Compound; Symmetry; Case; Functional; Result; experimental value
AgCuMn2Sb2; P-4m2; -0.75% biaxial strain in the (001) plane; PBEsol; strain normal to the (001) plane 0.707 %; -
Na3LiS4; P-3m1; +2.4% biaxial strain in the (0001) plane; LDA; "hole mass (harmonic mean over directions) 1.065 m_e; energy relative to the unstrained cell 5.997 meV/atom; mean in-plane stress, positive in tension 2.013 GPa"; -
L10 FePt; P4/mmm; -; PBE; volume 14.1 Å³/atom; volume 13.70 Å³/atom (diffraction)
Au1 Rb1 Se1; Cmcm; (100) plane strained biaxially by +2.4%; PBEsol; "longest distance from Se to its first shell of neighbours 2.426 Å; strain normal to the (100) plane -0.100 %"; -